First-principles data

half-Heusler FeVSb / r²SCAN (remark: doubtful: a missing or small moment may come from starting with too little spin, or none) / density: 7.970 g/cm³ / mean distance to the nearest neighbour: 2.491 Å / lattice constant a: 5.754 Å; vs experimental value: a = 5.826 Å (polycrystal, 300 K, powder XRD)
Cs2RbI3 (I4/mmm) / HSE06@PBE / theoretical smallest direct gap: 4.861 eV
ordered GaP0.5Sb0.5 (P3m1), biaxially strained by -2% in the (0001) plane / SevenNet-0 (machine-learned potential) / energy relative to the unstrained cell: 5.444 meV/atom / mean in-plane stress, positive in tension: -1.800 GPa
Zn3LuPAs2 (P-6m2), uniaxial strain ∥ [0001]: +0.5% / PBEsol+U / energy relative to the unstrained cell: 0.303 meV/atom / uniaxial stress, positive in tension: 0.824 GPa
ordered In0.25Al0.75As (R3m), biaxially strained by +1.6% in the (0001) plane / PBE / volume: 25.6 Å³ per atom
Co5B2Si2 (P63/mmc) / PBE / formation energy: -0.13 eV per atom
In2GaAlO6 (Cm), +4.5% biaxial strain in the (001) plane / PBEsol / longest distance from In to its first shell of neighbours: 2.271 Å / strain normal to the (001) plane: -3.411 %
Bi3As5 (R3m) / PBEsol (remark: doubtful) / density of states within about 0.2 eV of the Fermi level: 0.086 states/eV per atom
SnZnAsSb (R3m), uniaxial strain ∥ [1-100]: -1% / PBEsol / density of states within about 0.2 eV of the Fermi level: 0.059 states/eV per atom / energy relative to the unstrained cell: 0.653 meV/atom / uniaxial stress, positive in tension: -0.744 GPa
PbTiBa2O6 (P4/mmm), external pressure of 2.5 GPa / PW91 / density of states within about 0.2 eV of the Fermi level: 0.031 states/eV per atom
Sc2GeSiO7 (Cm), biaxially strained by +1.5% in the (001) plane / PBEsol / longest distance from Ge to its first shell of neighbours: 1.755 Å / strain normal to the (001) plane: -1.551 %
2H-WS2 (P63/mmc) / LDA (remark: without LO-TO splitting) / highest zone-center phonon: 442 cm⁻¹; vs experimental value: highest zone-centre phonon = 438 cm⁻¹ (at 300 K, by infrared reflectance, on a pressed pellet)
Sc2Se2Te (R3m) / optB88-vdW / hole mass (harmonic mean over directions): 0.434 m_e
Ta2WRu (P4/mmm), +3% uniaxial strain along [110] / PET-OMat-S (machine-learned potential) / lowest optical phonon at the zone centre (negative if imaginary): 93.14 cm⁻¹
NbRbSe3 (Amm2) / r²SCAN (remark: doubtful: it includes the strain energy of another functional's geometry) / formation energy: -1.01 eV per atom
OsSbS (P21/c) / PBEsol / lattice constant a: 6.212 Å / lattice constant b: 6.133 Å / lattice constant c: 6.220 Å / density: 10.38 g/cm³ / mean distance to the nearest neighbour: 2.420 Å / β of the conventional cell: 111.6 °; vs experimental value: density = 10.35 g/cm³ (arsenopyrite type, 298 K, X-ray density)
NiMnGeO4 (Imma) / PBE+U / magnetic moment: 0.00 μB per atom
Ti2SrPbO6 (P4mm) / PW91 / hole mass (harmonic mean over directions): 1.516 m_e
Bi2Ni2TiMg (R3m), biaxially strained by -1% in the (0001) plane / PBE (remark: doubtful: the gap is so narrow that the bands may be crossed or inverted) / theoretical smallest direct gap: 0.537 eV
MoNbS2Se2 (P-6m2), biaxially strained by +3% in the (0001) plane / GFN1-xTB (tight binding) (remark: doubtful: it relaxed to a cell whose proportions differ from the given one's by over 8%) / volume: 18.6 Å³ per atom
Hg3S2Se (P3m1) / r²SCAN / formation energy: -0.23 eV per atom
Sb2STe2, free-standing 2D crystal, under an in-plane biaxial strain of +1.5% / PBEsol (remark: doubtful) / electron affinity: 4.21 eV
GeBi3SbSe7 (P3m1) / LDA / theoretical band gap: 0.26 eV
Ga4NAs3 (Cmmm), external pressure of 12 GPa / revTPSS / density of states within about 0.2 eV of the Fermi level: 0.331 states/eV per atom
Zn2CoTi (Fm-3m) / MACE-MPA-0 (machine-learned potential) (remark: without LO-TO splitting) / highest zone-center phonon: 252 cm⁻¹
Ni2La3B2N3 (I4/mmm), biaxially strained by +2.4% in the (001) plane / r²SCAN / lattice constant a: 3.847 Å / lattice constant c: 19.51 Å / density: 6.873 g/cm³ / mean distance to the nearest neighbour: 2.023 Å / shortest distance from La to its first shell of neighbours: 2.507 Å / longest distance from La to its first shell of neighbours: 2.721 Å; vs experimental value: unstrained Ni2La3B2N3 (I4/mmm): a = 3.729, c = 20.562 Å (diffraction); unstrained Ni2La3B2N3 (tetragonal, I4/mmm): density = 6.942 g/cm³ (calculated from X-ray cell)
ReWSe4 (P-6m2) / PBE+D3(BJ) / density of states within about 0.2 eV of the Fermi level: 0.546 states/eV per atom / spin polarisation near the Fermi level: 11.43 %
NaBiCl4, sheet / PBEsol / electron effective mass: 0.59 electron masses
AgMo2KC2 (P-6m2), uniaxial strain ∥ [0001]: +0.75% / RPBE / theoretical band gap: 0.00 eV
Mo3WSe2Te6 (P3m1), uniaxial strain ∥ [1-100]: -1.5% / rev-vdW-DF2 / hole mass (harmonic mean over directions): 2.282 m_e / energy relative to the unstrained cell: 2.352 meV/atom / uniaxial stress, positive in tension: -2.049 GPa
Hf2SSe2Te (P3m1), biaxially strained by -1.2% in the (0001) plane / PBE+D3(BJ) / volume: 24.1 Å³ per atom
Mo2Ti2CN (I-4m2) / PET-OMat-S (machine-learned potential) / volume: 12.8 Å³ per atom